Compound & Symmetry & Case & Method & Remark & Highest optical phonon frequency at Γ [cm⁻¹] & measured \\
\hline
SiGe & P3m1 & ε$_{biax}$ = +2% in the (10$\bar{1}$0) plane & PBE & without LO-TO splitting & 458 & Si0.5Ge0.5 (diamond-type random alloy, Fd-3m): highest zone-centre phonon = 490 cm⁻¹ (film, 300 K, Raman scattering) \\
Na$_{3}$ClI$_{2}$ & P$\bar{3}$m1 & - & PBE & without LO-TO splitting & 189 & - \\
hafnium titanium nitride (HfTiN$_{2}$) & P4/mmm & - & MACE-MPA-0 (machine-learned potential) & without LO-TO splitting & 507 & - \\
ruthenium nickel silicide (RuNi$_{2}$Si$_{6}$) & P$\bar{3}$m1 & - & SevenNet-0 (machine-learned potential) & without LO-TO splitting & 360 & - \\
W$_{2}$SeTe$_{3}$ & P3m1 & ε$_{biax}$ = +2.4% in the (0001) plane & rVV10 & without LO-TO splitting & 250 & - \\
MgCu2-type ZrFe$_{2}$ & - & - & EAM (force field) & without LO-TO splitting & 399 & - \\
Al$_{4}$P$_{2}$AsSb & Pmm2 & ε$_{biax}$ = -1% in the (010) plane & PBEsol & without LO-TO splitting & 410 & - \\
Mn-Cu-Hg compound MnCuHg$_{2}$ & P4/mmm & - & MACE-MPA-0 (machine-learned potential) & without LO-TO splitting & 158 & - \\
NiAs-type AlP & P63/mmc & +1% biaxial strain in the (0001) plane & PBE & without LO-TO splitting & 443 & - \\
barium lead titanium oxide (Ba$_{2}$PbTiO$_{6}$) & P4/mmm & - & MACE-MPA-0 (machine-learned potential) & without LO-TO splitting & 643 & - \\
PdPTe & Cm & - & MACE-MPA-0 (machine-learned potential) & doubtful: it relaxed to a cell whose proportions differ from the given one's by over 8%; without LO-TO splitting & 196 & - \\
rhenium nickel phosphide (ReNiP) & F$\bar{4}$3m & - & PBEsol & doubtful: differences from other cells or methods may come from unequal k-meshes, smearings or other settings; without LO-TO splitting & 247 & - \\
CsCl-type RuSi & - & - & PBEsol & without LO-TO splitting & 238 & - \\
GeSi$_{3}$ & P$\bar{4}$m2 & ε$_{biax}$ = -4.5% in the (001) plane & GFN1-xTB (tight binding) & without LO-TO splitting & 465 & Si0.75Ge0.25 (diamond-type random alloy, Fd-3m): highest zone-centre phonon = 502 cm⁻¹ (film, 300 K, Raman scattering) \\
GaB$_{3}$N$_{2}$As$_{2}$ & Amm2 & - & PET-OMat-S (machine-learned potential) & without LO-TO splitting & 807 & - \\
ZrGeO$_{4}$ & P2/c & - & MACE-MPA-0 (machine-learned potential) & without LO-TO splitting & 777 & ZrGeO4 (I41/a): highest zone-centre phonon = 802 cm⁻¹ (powder, Raman spectroscopy) \\